At the DFT (r2SCAN) level, Sc10Ga3Sb3 (space group P-62m) shows a Sc–Ga nearest-neighbor distance of 2.80 Å, a Sc–Sb nearest-neighbor distance of 2.84 Å and a shortest Sc–Sc distance of 2.86 Å.
At the DFT (r2SCAN) level, Al2Pt2Ca (space group P4/nmm, No. 129) shows a D(E_F) with spin-orbit interaction of 0.45 per eV per atom and an atomization energy per atom with SOC of 5.00 eV atom⁻¹.
According to DFT (r2SCAN), Au2S (space group Cmcm, No. 63) has an energy offset between the first and second valence bands of 0.69 eV.
According to r²SCAN+rVV10, SrSe3 (space group Pc, No. 7) has an average volume per atom of 28.2 Å³ per atom.
At the r²SCAN+rVV10 level, AuY5Te4 (space group I4/m, No. 87) shows an average imaginary part of the interband relative permittivity (800–2500 nm) of 25.
At the DFT (r2SCAN) level, GaHf2N (space group R-3m, No. 166) shows a Fermi-level density of states of 0.32 per eV per atom.
At the DFT (r2SCAN) level, Y3Mg3PtGa2 (space group P-62m) shows an average Bader charge of Y of 1.56 e, an average Bader charge of Mg of 1.41 e, an average Bader charge of Pt of -3.69 e and an average Bader charge of Ga of -2.60 e.
At the r²SCAN+U level, V2MnBaK2O8 (space group P-3m1, No. 164) shows a Pugh's ratio B/G of 1.94, a longitudinal acoustic velocity of 5.55 km s⁻¹, a sound velocity v_T (shear mode) of 3.07 km s⁻¹, a v_m of 3.42 km s⁻¹, a Θ_D of 414 K and a glass limit of κ_lat of 1.1 W m⁻¹ K⁻¹.
According to DFT (r2SCAN), AgCu3Ta4O12 (space group Im-3) has an energy offset between the first and second valence bands of 0.00 eV.
According to r²SCAN+rVV10, C4H4KN3O5 (space group P21/c) has an average volume per atom of 10.6 Å³ per atom. In experiments on it, the volume is 11.17 Å³/atom (298 K, diffraction).
According to r²SCAN+U, Mn2Bi3Sb3O14 (space group R-3m, No. 166) has a m_h (∥ ab) of 3.0 mₑ and a hole eff. mass (c direction) of 3.1 mₑ.
At the DFT (r2SCAN) level, CuNiLa (space group P-6m2, No. 187) shows an average Bader volume per La atom of 22.2 Å^3, an average Bader volume per Ni atom of 19.0 Å^3 and an average Bader volume per Cu atom of 18.3 Å^3.
At the DFT (r2SCAN) level, ZnCuNiNb (space group F-43m, No. 216) shows a bulk modulus B of 183 GPa.
According to DFT (r2SCAN), Zn3Au2Ag3 (space group Pmmm, No. 47) has an average Bader volume per Ag atom of 16.7 Å^3, an average Bader volume per Au atom of 20.4 Å^3 and an average Bader volume per Zn atom of 12.5 Å^3.
At the r²SCAN shifted to the HSE06 gap+SOC level, PbNiZr (space group F-43m, No. 216) shows a direct optical absorption coefficient α at λ = 589 nm of 46 per μm and an ideal solar cell efficiency for a 0.5 μm thick absorber with direct absorption only of 6.9 %.
According to DFT (r2SCAN), PdNi2Fe3 (space group Cmmm, No. 65) has a magnetic moment at the Ni site of 0.79 μB and a magnetic moment at the Pd site of 0.34 μB.
At the DFT (r2SCAN) level, ErPd2In (space group Fm-3m) shows an Er–Pd nearest-neighbor distance of 2.90 Å and a Pd–In nearest-neighbor distance of 2.90 Å.
At the r²SCAN+rVV10 level, BiRhSr (space group P2_1/c, No. 14) shows a Rh–Bi nearest-neighbor distance of 2.61 Å and a Sr–Rh nearest-neighbor distance of 3.04 Å.
According to DFT (r2SCAN), Ti3Zr3Ge2P (space group P-62m, No. 189) has a Ti–P nearest-neighbor distance of 2.51 Å, a Ti–Ge nearest-neighbor distance of 2.71 Å and a Zr–P nearest-neighbor distance of 2.79 Å.
At the DFT (r2SCAN) level, Al2PtPd9 (space group P4/mmm, No. 123) shows a Fermi-level density of states of 0.81 per eV per atom.
According to DFT (r2SCAN), ordered Hf0.5Ti0.5B2 (space group Immm, No. 71) has a D(E_F) with spin-orbit interaction of 0.11 per eV per atom and an atomization energy per atom with SOC of 6.97 eV atom⁻¹.
According to DFT (r2SCAN), Au2NiLa6 (space group P2_1/c, No. 14) has a bandgap calculated with spin–orbit coupling (SOC) of 0.00 eV.
According to DFT (r2SCAN), KAg3F6 (space group Cmmm) has an Ag–F nearest-neighbor distance of 2.07 Å and a K–F nearest-neighbor distance of 2.70 Å.
At the r²SCAN shifted to the HSE06 gap level, pyrochlore Ti2La2O7 (space group Fd-3m, No. 227) shows a RI (long-wavelength limit) of 2.22, a high-frequency dielectric constant ε_∞ of 4.94, an index of refraction n for 589 nm light of 2.30, an Abbe number (ν_d) of 22, an optical absorption edge at 1 μm⁻¹ (direct transitions only) of 4.45 eV and a computed blueshift of the absorption onset from the bandgap of 0.02 eV.